First-principles data

DFT (PBEsol) gives ordered GeS0.5Se0.5 [Pmn2_1] an effective mass of electrons of 0.27 m0.
DFT (PBE) predicts that gallium mononitride ((0001)-plane biaxial strain: -2%) has a lowest zone-centre optic mode frequency (negative when imaginary) of 134.1 1/cm, a ⟨ε∞⟩ of 5.876 and a long-wavelength refractive index n∞ averaged over polarisation directions of 2.424. Measurements on unstrained GaN (hexagonal, P63mc) find an electronic permittivity of 5.35 (298 K). Measurements on unstrained GaN (wurtzite, P63mc) find a refractive index of 2.5.
PET-MAD-S 1.6+D3(BJ) (machine-learned potential) predicts that ordered BiSbS1.5Te1.5 [Cm] has a B0 of 29 GPa.
rVV10 gives AlB3N4 [Amm2] a cell length a of 2.653 Å, a c of 9.434 Å, a volumetric mass density of 2.341 g/cm^3, an average nearest-neighbor distance ⟨dNN⟩ of 1.519 Å, a shortest N nearest-neighbour distance of 1.367 Å and a longest N bond length in the first coordination shell of 1.670 Å.
DFT-LDA predicts that a two-dimensional structure of hafnium(IV) selenide has an IP of 5.58 eV.
HSE06@PBE predicts that a two-dimensional structure of gallium monotelluride has an IP of 5.64 eV.
PBE+D3(BJ) predicts that CdSnO2 [P4mm] has a volumetric mass density of 6.415 g/cm^3, an average nearest-neighbor distance ⟨dNN⟩ of 2.221 Å, a cell length a of 3.968 Å and a Cd-site bond length averaged over the 4 nearest neighbours of 2.243 Å.
DFT (PBEsol) predicts that Ge2HfN4 [Cc] (under biaxial strain of +1.5% in the (100) plane, other dimensions fixed) has an average nearest-neighbor distance ⟨dNN⟩ of 1.869 Å, a shortest N nearest-neighbour distance of 1.797 Å and a longest N bond length in the first coordination shell of 2.082 Å.
DFT (PBEsol) gives ordered Ga0.5Al0.5P0.5Sb0.5 [Pmm2] a calculated lowest direct bandgap of 0.316 eV.
DFT (PBE) predicts that AlLaO8Ta2 [C2] ((100)-plane biaxial strain: +1%) has a cell length a of 6.655 Å, a unit-cell parameter b of 11.93 Å, a c of 5.027 Å, a volumetric mass density of 6.614 g/cm^3, an average nearest-neighbor distance ⟨dNN⟩ of 1.938 Å and a shortest Ta nearest-neighbour distance of 1.926 Å.
WC gives AlWMo [Imm2] a density of states within about 0.2 eV of the Fermi energy of 0.647 states/eV per atom and a mean magnitude of the group velocity on the Fermi surface of 4.825 10⁵ m/s.
DFT-LDA predicts that rutile GeO2 [P42/mnm] (at 8 GPa) has a static dielectric constant κ of 12.1. When GeO2 (P42/mnm) at ambient pressure is measured, the static permittivity is 14.5 (single crystal, in the basal plane, infrared reflectance).
WC gives cubic perovskite strontium zirconium trioxide a calculated electronic band gap of 3.31 eV.
PET-OMAD-S+D3(BJ) (machine-learned potential) gives MgScSe2I [I-4m2] (at 3 GPa) an average volume per atom of 26.1 A^3/atom.
SevenNet-l3i5 (machine-learned potential) gives HfSe8Sn3 [I-42m] a lowest zone-centre optic mode frequency (negative when imaginary) of -35.30 1/cm.
DFT (r2SCAN) predicts that In3Y [Pm-3m] (cell parameters taken from YTl3) has a νH of 0.297, a polycrystalline longitudinal sound velocity of 3.188 km/s, a polycrystalline transverse sound velocity of 1.714 km/s and a θD from elastic constants of 191.1 K.
DFT (PBE) predicts that Ge2NiTi [Pmn2_1] (uniaxial [100] strain of -1.5%) has a density of states within about 0.2 eV of the Fermi energy of 0.480 states/eV per atom, a strain energy of 1.427 meV atom⁻¹ and a uniaxial tensile stress (negative in compression) of -2.050 GPa.
DFT (PBEsol) predicts that GaO4ScZn [Imma] has a heat of formation of -2.41 eV per atom.
DFT (PBEsol) gives InO7ScSiTi [P1] a heat of formation of -2.85 eV per atom.
DFT (PBEsol) gives a two-dimensional structure of GeSb2Se4 (remark: doubtful: the gap is so narrow that the bands may be crossed or inverted) a calculated lowest direct bandgap of 0.374 eV.
DFT (PBE) gives Ba2CoGa3 [Fmmm] an average volume per atom of 27.7 A^3/atom.
DFT (PBEsol) predicts that C15 CaPd2 (12 GPa) has a density of states within about 0.2 eV of the Fermi energy of 0.561 states/eV per atom.
DFT-LDA gives metallic silver a volumetric mass density of 11.18 g/cm^3, an average nearest-neighbor distance ⟨dNN⟩ of 2.830 Å, a cell length a of 4.002 Å and an Ag-site bond length averaged over the 12 nearest neighbours of 2.830 Å. In experiments on it, the density is 10.5 g/cm³ (pure) and a = 4.08 Å (cubic, 300 K).
PET-OMat-S (machine-learned potential) gives AlN2Y [P3m1] a heat of formation of -1.30 eV per atom.